Simulation summary

[DFT-r2SCAN] NaSr₂YRu₄Si₄ in No. 123: mean surface energy of the equilibrium shape = 0.63 J/m², share of the equilibrium shape on its main form of face = 70 %, flatness of the equilibrium shape = 4.7, elongation of the equilibrium shape = 1, sphericity of the equilibrium shape = 0.64, formation energy of a 5 nm particle = -0.571 eV per atom
[r2SCAN+rVV10] Se₂S₇ in No. 5: magnetic moment = 0.00 μB per atom
[DFT-r2SCAN] Li₇AgCo₈C₃₂O₃₂ in No. 160: electronic permittivity by r2SCAN = 2.57
[DFT-r2SCAN] Lu₃Bi₅O₁₂ in No. 217: shear modulus = 42 GPa, Young's modulus = 106 GPa
[DFT-r2SCAN] ordered Na₄MgIn₂Sn₀.₅Ge₀.₅Te₀.₅Se₂S₅.₅ in No. 1: theoretical band gap = 2.06 eV
[DFT-HSE06] bismuth sesquioxide in No. 63: theoretical least direct gap = 3.51 eV, density = 8.33 g/cm³, energy above competing phases = 24 meV/atom; vs experiment: Bi2O3 (α (bismite), P21/c): density = 9.371 g/cm³ (298 K, X-ray density); Bi2O3 (β, tetragonal, P-421c): band gap = 2.58 eV
[r2SCAN+rVV10] ThFe2Si in Cmcm: formation energy = -0.25 eV per atom
[DFT-r2SCAN] Y₂CO (101) surface in No. 141: surface energy = 1.32 J/m²
[DFT-r2SCAN] Ca4IrSn12 in Im-3m: density = 6.64 g/cm³, energy above competing phases = 117 meV/atom, cohesive energy = 3.54 eV/atom, states at Fermi level = 0.40 per eV per atom
[DFT-r2SCAN] ordered Cd₀.₅Zn₀.₅BeO₂ in No. 7: bulk modulus = 166 GPa
[r2SCAN+U] SrMnO4 in P21/c: bulk modulus = 60 GPa
[DFT-r2SCAN] Cs2P2S6 in Immm, (110) surface: surface energy = 0.08 J/m²
[r2SCAN+rVV10] InSeS in P21/c, (102) surface: surface energy = 0.48 J/m²
[DD-r2SCANH with spin-orbit coupling] KNa2Cu2AgP2 in P-3m1: excess of the least direct gap over the band gap by DD-r2SCANH = 0.00 eV
[DFT-HSE06] delafossite copper(I) gallium oxide in No. 166: theoretical least direct gap = 3.79 eV, theoretical band gap with spin-orbit coupling = 2.42 eV; vs experiment: band gap = 2.55 eV (powder, optical absorption); CuGaO2 (Pna21): band gap = 1.47 eV (powder, diffuse reflectance absorption edge)
[r2SCAN+U] Ca₂MnSnO₆ (010) surface in No. 14, on: anion: adsorption energy of H on an anion = -2.11 eV
[DFT-r2SCAN] L10-ordered MnGa: shear modulus = 67 GPa, Young's modulus = 165 GPa
[r2SCAN+rVV10] Ru2GaP in P21, (102) surface: work function = 4.76 eV
[DFT-r2SCAN] YCu₆O₈ in No. 225: bulk modulus = 144 GPa
[r2SCAN+U] ZnV₃O₈ in No. 15: formation energy = -2.28 eV per atom
[DFT-r2SCAN] Ti₇N₈ in No. 225, interstitial helium (remark: in a cell of 15 atoms): binding energy of one added He atom = -1.10 eV, volume that one added He atom takes up = 2.1 Å³
[r2SCAN+rVV10] ZnCoSe2 in I-42d: formation energy = -0.54 eV per atom
[DFT-r2SCAN] Li₂LaOs₂O₇ (311) surface in No. 36 (remark: may be polar): surface energy = 0.93 J/m²
[DFT-HSE06] AuSb₁₆F₄₇ in No. 1: theoretical band gap with spin-orbit coupling = 3.41 eV
[the study of a defect (r2SCAN+rVV10, against HSE06's band edges)] LiCuGaAlS₄ in No. 17, phosphorus incorporated on the sulfur sublattice: defect's formation energy in mid-gap, under the growth that favours it = 0.43 eV, peak energy of the acceptor's emission = 1.83 eV
[DFT-r2SCAN] Nb₆O in No. 51: magnetic moment = 0.00 μB per atom
[DFT-r2SCAN] MnAl7Nb8O31F in Pm: bulk modulus = 180 GPa
[DFT-r2SCAN] CsRb₂Bi₂ScO₆ in No. 164: formation energy = -1.91 eV per atom
[DFT-r2SCAN] TiPd₅In₄ in No. 65: density = 10.09 g/cm³, energy above competing phases = 40 meV/atom, cohesive energy = 4.03 eV/atom, states at Fermi level = 0.50 per eV per atom
[DFT-r2SCAN] Sc₂TiO₅ (100) surface in No. 36: surface energy = 0.99 J/m²
[DFT-r2SCAN] HfTi₂Mo₃C₆ in No. 182: shear modulus = 213 GPa, Young's modulus = 520 GPa
[DFT-r2SCAN] NiPtSn₂ in No. 164: magnetic moment = 0.00 μB per atom